Simulation summary

Within MACE-MPA-0+D3(BJ) (machine-learned potential), β-indium(II) selenide is found to have a G_VRH of 14.24 GPa, an isotropic Young's modulus in the Voigt–Reuss–Hill (VRH) scheme of 36.85 GPa, a C11 of 66.49 GPa, a C12 of 26.20 GPa, a C13 of 11.87 GPa and a C33 of 45.27 GPa.
L10 NiAu (spin polarisation off) was studied in DFT-PBE (remark: doubtful), where its N(E) within ~0.4 eV of EF equals 1.132 states/eV per atom.
BiSb3SeTe5 (space group Cm) was studied in r2SCAN+D3(BJ)-ATM, where its harmonic mean of the directional hole effective masses equals 0.207 mₑ.
Within optB88-vdW, AlBN2 (space group P3m1) is found to have a theoretical band-gap energy of 1.87 eV.
Within HSE06@PBE, α-gallium sesquioxide (uniaxial strain ∥ [1-100]: +1.5%, transverse dimensions constant) is found to have a theoretical minimum vertical band gap of 4.377 eV. When unstrained Ga2O3 (α (corundum), R-3c) is measured, the smallest direct gap is 5.3 eV.
Within DFT-PBE, Cs2Sn2Cl3Br3 (space group P-4m2) is found to have a lowest zone-center optical phonon frequency (negative if imaginary) of -99.33 cm^-1.
Within DFT (LDA), TiGe3Si2N8 (space group Pm) is found to have an effective mass of electrons of 1.40 mₑ.
Within DFT-PBE, Y2Fe5Ni5 (space group Amm2) (under biaxial strain of +3% in the (001) plane, other dimensions fixed) (remark: doubtful) is found to have a strain energy of 22.76 meV atom⁻¹.
Within DFT-PBEsol, Co3V2Si4 (space group P-3m1) is found to have a formation energy per atom of -0.39 eV atom⁻¹.
A sheet of Bi2SeTe2 was studied in DFT-PBE (remark: doubtful), where its ionization potential (IP) equals 5.43 eV.
Within DFT (r2SCAN), LaCrTeO6 (space group P-31c) (uniaxial strain ∥ [11-20]: +2.25%, transverse dimensions constant) is found to have a maximum atom-resolved spin moment of 2.838 μB, a strain energy of 5.076 meV atom⁻¹ and a uniaxial stress (tension positive) of 5.750 GPa.
Within DFT (LDA), SrNi2Sb2 (space group P-4m2) is found to have an average volume per atom of 20.1 Å³ per atom.
Within PET-OMAD-S (machine-learned potential), ZrTiSe4 (space group P-4m2) (at 2 GPa) is found to have an average volume per atom of 21.5 Å³ per atom. Measurements on ZrTiSe4 (P2/m) at ambient pressure find a volume of 23.13 Å³/atom (diffraction).
Within MACE-MPA-0 (machine-learned potential), SnPbSi2O8 (space group Imm2) is found to have an average volume per atom of 10.9 Å³ per atom.
CoPtNi6Si4 (space group Pm) was studied in MACE-MPA-0 (machine-learned potential) (remark: without LO-TO splitting), where its maximum zone-center phonon frequency (no LO-TO splitting) equals 370 cm^-1.
Within PET-OMat-S (machine-learned potential), zirconium(III) nitride (ZrN) (space group P6_3/mmc) (+1.5% shear deformation between [11-20] and [0001]) is found to have a strain energy of 0.982 meV atom⁻¹ and a shear stress of 1.716 GPa.